* CaScAuTe$_3$ (P2$_1$/m), (110) face, 10.9 Å thick film: r2SCAN meta-GGA E$_{vac}$ − E$_{VBM}$ 4.64 eV
* FeIr$_4$Zn (P4/mmm): MACE-MPA-0 (machine-learned potential) (remark: not the ground state; without LO-TO splitting) highest optical phonon frequency at Γ 209 1/cm
* InRhF$_6$ (C2/m): optB88-vdW (remark: doubtful) hole eff. mass (directional harmonic avg.) 7.684 m0
* HfTaW$_2$Si$_2$ (Fmm2): r2SCAN meta-GGA ΔE$_f$ -0.38 eV/atom
* LaScIn (P4/nmm): PET-OMAD-S (machine-learned potential) (remark: without LO-TO splitting) highest optical phonon frequency at Γ 198 1/cm
* Ge7Si3C6 (Cm), P substituting for C (site 1 of 6), 8.33% P: DFT (PBEsol) D(E) averaged from about 0.4 eV below to about 0.4 eV above E$_F$ 0.151 states/eV per atom
* RhPdGa (I4mm), (110) face, 12.3 Å thick film: DFT (PBEsol) D(E) averaged from about 0.2 eV below to about 0.2 eV above E$_F$ 0.746 states/eV per atom
* ScCoC2, (100) film, about 12 Å thick, with Ni for the outermost Co: HISS calculated band gap E$_g$ 0.00 eV
* Pd$_5$SnSi (P4/mmm), neutral palladium vacancy (12-fold site), 28-atom supercell, elemental reference states: optB88-vdW (remark: doubtful: it includes the strain energy of another functional's geometry) formation energy 0.75 eV
* ordered Hg$_{0.6}$Zn$_{0.4}$Se$_{0.4}$Te$_{0.6}$ (Cm), neutral tellurium vacancy (site 3 of 3), 30-site supercell: HSE06 hybrid DFT calculated maximum gap around the Fermi energy 1.226 eV, calculated energy gap between occupied and unoccupied states 1.226 eV
* Pt5ZnAl2 (Cmmm), neutral Zn vacancy, 32-atom cell, from the pure elements: r2SCAN meta-GGA formation energy 2.01 eV
* SrTe$_2$ (I4/mcm), (100) face, 3.5 Å thick film: N12-SX E$_{vac}$ − E$_{CBM}$ 3.24 eV
* Ba$_2$CP$_2$Br$_2$ (C2/m): vdW-DF3-opt2 ΔE$_f$ -1.23 eV/atom
* Ni$_5$PtAl$_2$ (I4/mmm): r2SCAN meta-GGA crystallographic density D$_x$ 9.613 g/cm3, average nearest-neighbor distance ⟨d$_{NN}$⟩ 2.534 angstrom, a-axis lattice constant 5.068 angstrom, unit cell dimension c 7.298 angstrom, mean Ni–neighbor distance (12 nearest neighbors) 2.549 angstrom, mean Pt–neighbor distance (12 nearest neighbors) 2.549 angstrom
* Heusler ScAu$_2$Al: r2SCAN meta-GGA a-axis lattice constant 6.549 angstrom, crystallographic density D$_x$ 11.02 g/cm3, average nearest-neighbor distance ⟨d$_{NN}$⟩ 2.836 angstrom, shortest nearest-neighbor distance 2.836 angstrom; vs expt.: a = 6.526 Å (polycrystal, powder X-ray diffraction)
* YPd$_4$Zn$_8$ (C2/m), zinc-site cadmium (12-fold site), on 1 of 16 sublattice sites: HSE06 hybrid DFT energy of substitution 0.41 eV
* CsRbTe (P4/nmm): CAM-B3LYP calculated maximum gap around the Fermi energy 5.037 eV, calculated energy gap between occupied and unoccupied states 5.037 eV
* MgMnC$_2$O$_6$ (R$\bar{3}$), oxygen-site sulfur, on 1 of 18 sublattice sites: r2SCAN+rVV10 net spin magnetisation per cell 15 μB, largest single-site spin moment (m$_{max}$) 4.480 μB
* Cu3Au-type PtCu$_3$, copper-site arsenic, on 1 of 24 sublattice sites: DFT (PBEsol) energy of substitution -0.40 eV
* LiLa$_2$FeO$_6$ (R$\bar{3}$), iron-site platinum, on 1 of 4 sublattice sites: r2SCAN meta-GGA (remark: not the ground state) a-axis lattice constant 5.491 angstrom, unit cell dimension c 13.16 angstrom, average distance from the impurity site to the 6 nearest atoms 1.964 angstrom, atomic volume change ΔΩ/Ω$_0$ 2.166 %
* ordered TaW$_{0.5}$Mo$_{0.5}$Se$_4$ (P3m1), selenium-site phosphorus (site 1 of 8), on 1 of 24 sublattice sites: rVV10 D(E) averaged from about 0.4 eV below to about 0.4 eV above E$_F$ 0.382 states/eV per atom
* ordered Sc$_{0.75}$Ga$_{0.25}$N (C2/m), (010) face, 6.2 Å thick film: HSE06 hybrid DFT surface energy γ 2.44 J m⁻²
* SnGe$_2$SSe$_2$ (P3m1), neutral tin-on-sulfur antisite defect (next to 3 Ge and 3 Sn), 36-site supercell: r2SCAN meta-GGA calculated energy gap between occupied and unoccupied states 0.000 eV
* Nb3WSeTe7 (Cm), Sb substituting for Se, 1 in 4: PET-MAD-S 1.6 (machine-learned potential) (remark: doubtful: it includes the strain energy of another functional's geometry) energy of substitution 1.25 eV